Calculated properties

Crystal  Space group  System  Theory  Remark  Computed band gap [eV]  expt.
Sc<sub>2</sub>SrS<sub>4</sub>  Pnma, no. 62  -  HSE  -  2.3  -
barium superoxide  P-1, no. 2  -  HSE  -  2.4  -
Y3C  R-3m  -  vdW-DF3-opt2  -  0.0  -
WCd<sub>8</sub>Hg<sub>7</sub>Se<sub>8</sub>S<sub>8</sub>  P1, no. 1  -  HSE  -  0.0  -
Ga<sub>7</sub>InAg<sub>8</sub>O<sub>16</sub>  R-3m, no. 166  -  HSE  -  1.9  -
Mo<sub>6</sub>Cs<sub>10</sub>N<sub>15</sub>  R-3c, no. 167  -  HSE  -  0.0  -
AgCuCdSnSe4  I-4  -  HSE  -  0.7  -
double perovskite AlAgCs<sub>2</sub>Br<sub>6</sub>  Fm-3m, no. 225  -  HSEsol  -  2.4  -
B1 zinc oxide  -  -  HSE  -  2.7  ZnO (P63mc): band gap 3.2 eV (300 K)
Cd<sub>2</sub>SeO<sub>5</sub>  C2/c, no. 15  -  HSE  -  1.8  -
LuAg<sub>4</sub>Ir<sub>3</sub>S<sub>8</sub>O<sub>32</sub>  C2/m, no. 12  -  HSE  -  3.5  -
α-copper indium diselenide  -  -  HSE  -  0.8  band gap 1.02 eV (chalcopyrite)
Tb2Sn2O7  Fd-3m  -  DD-r²SCANH  4f levels left out  5.7  -
PuMgRhIn3  Pmma  -  r²SCAN  -  0.0  -
Pd14Ru2OTe16  Amm2  no spin  r²SCAN  -  0.0  -
YInO3  P63cm  -  an optimally tuned hybrid with spin-orbit coupling  -  4.3  band gap 3.8 eV (powder, diffuse reflectance edge)
BiCa<sub>4</sub>Br<sub>5</sub>  Cmmm, no. 65  -  r²SCAN+rVV10  -  1.8  -
Zr15TiO32  P1  -  r²SCAN0  -  5.9  -
Ag2TeS3  Cc  -  HSE  -  1.9  -
Al<sub>2</sub>Ru<sub>3</sub>Ge<sub>4</sub>  Cmcm, no. 63  -  HSE  -  0.0  -
BaCO3  R3m  -  G0W0 with spin-orbit coupling  -  7.7  -
tetradymite-type Sb<sub>2</sub>Te<sub>2</sub>Se  -  -  HSE  -  0.7  band gap 0.34 eV (296 K, optical transmission)
Sc<sub>3</sub>Se<sub>2</sub>S<sub>2</sub>  C2/m, no. 12  -  GGA-PBEsol  -  0.0  -
NiSr<sub>2</sub>TeO<sub>6</sub>  P-1, no. 2  -  HSE  -  4.0  NiSr2TeO6 (C2/m): optical gap 3.97 eV (at room temperature, by diffuse reflectance, on a powder)